Computed values

| crystal | symmetry | case | method | remark | result | measured |
|---|---|---|---|---|---|---|
| Ti2CuAl3 | P63/mmc | - | r2SCAN meta-GGA | doubtful | formation energy -0.45 eV/atom | - |
| BaZnO2 | P3121 | - | HSE06 hybrid DFT | - | bulk modulus 92 GPa | - |
| Cd5S3Se2 | C2 | neutral Cd vacancy (site 3 of 3), 30-atom cell | DFT (PBEsol) | doubtful | net spin magnetic moment per cell 0.430 μ_B; largest single-site spin moment (m_max) 0.049 μ_B | - |
| SrMg4Ge3 | P4/mmm | - | r2SCAN meta-GGA | - | DOS within ~0.4 eV of EF 0.137 states/eV per atom | - |
| MgY2Pd3 | P4/mmm | - | r2SCAN meta-GGA | - | atomic volume 19.6 Å³ per atom | - |
| InGa4AlSb6 | Cm | (0 1 0) slab, 13.1 Å film | HISS+SOC | - | calculated band gap 1.27 eV | - |
| Ta3CN2 | P-6m2 | H_N defect (site 1 of 2), 1 in 16 | r2SCAN meta-GGA | - | energy of substitution 4.13 eV | - |
| ZrCl | - | neutral Cl vacancy in a sheet, 36-atom cell | r2SCAN meta-GGA | - | DOS within ~0.4 eV of EF 0.480 states/eV per atom | - |
| LaScPd2 | P4/mmm | (1 1 0) slab, 11.9 Å film | r2SCAN+SOC | - | calculated band gap 0.00 eV | - |
| NbW2Mo8 | C2/m | neutral V_W defect, 33-atom cell | DFT (PBEsol) | - | DOS within ~0.4 eV of EF 0.611 states/eV per atom | - |
| FrAsH | C2/m | (0 1 0) slab, 5.7 Å film | HSE06 hybrid DFT | doubtful: it includes the strain energy of another functional's geometry | surface energy 0.21 J m⁻² | - |
| MoAl5 | P6322 | In_Al defect (site 2 of 3), 1 in 30 | DFT-LDA | doubtful: it includes the strain energy of another functional's geometry | energy of substitution 1.07 eV | - |
| K2LiAgTiS4 | P1 | - | DFT (PBEsol) | - | E_onset (α = 10 μm⁻¹) 2.285 eV; reflectivity at 589 nm 21.44 %; index of refraction at 589 nm 2.657; extinction coefficient k at 589 nm 0.395; index of refraction at 193 nm 1.794; extinction coefficient k at 193 nm 1.260 | - |
| hexagonal FeGe | - | (10-11) slab, 10.6 Å film | HSE06 hybrid DFT | - | calculated band gap 0.00 eV | bulk FeGe (hexagonal kagome (CoSn type), P6/mmm): band gap = 0 eV (metallic, no gap) |
| Mn2Ni4Zn3 | C2/m | - | DFT (PBEsol) | - | DOS within ~0.2 eV of EF 0.520 states/eV per atom; spin polarization near the Fermi level 7.61 %; Hill shear modulus 64.84 GPa; Young's modulus E in the Hill approximation 172.0 GPa; largest single-site spin moment (m_max) 3.131 μ_B; Poisson's ratio (Hill) 0.327 | - |
| Sc4Ge2Sb | I-42d | Si_Ge defect, 1 in 8 | SCAN | - | DOS within ~0.4 eV of EF 0.717 states/eV per atom | - |
| Sc2InN3 | Pmmn | (001) surface, 9.6 Å film | HSE06 hybrid DFT | - | ionization energy 4.79 eV | - |
| LiCN4H2O | P-1 | - | HSE06+D3 | - | calculated minimum vertical band gap 5.849 eV | - |
| Ta | P63/mmc | - | PET-OMat-S (machine-learned potential) | - | atomic volume 18.8 Å³ per atom | Ta (P-421m): volume = 18.41 Å³/atom (diffraction) |
| Sn5SSe4 | C2/m | (1 0 0) slab, 12.1 Å film | r2SCAN meta-GGA | - | E_vac − E_CBM 3.99 eV | - |
| Ni | R-3m | (0001) slab, 12.0 Å film | BEEF-vdW | - | electron work function 5.23 eV | Ni (Fm-3m): work function = 5.15 eV (clean metal electrode) |
| CaLu2O4 | Fd-3m | neutral O vacancy, 28-atom cell, from the pure elements | HSE06 hybrid DFT | doubtful: it includes the strain energy of another functional's geometry | formation energy 6.63 eV | - |
| KAgC2 | P4/mmm | - | HSE06 hybrid DFT | - | cell parameter a 4.314 Å; unit-cell edge length c 5.317 Å; theoretical density 2.869 g/cm3; average nearest-neighbor distance 1.906 Å; minimum nearest-neighbour distance 1.236 Å | - |
| ZrTiMn4 | P-3m1 | (10-10) slab, 12.4 Å film | HSE06 hybrid DFT | - | DOS within ~0.2 eV of EF 0.598 states/eV per atom | - |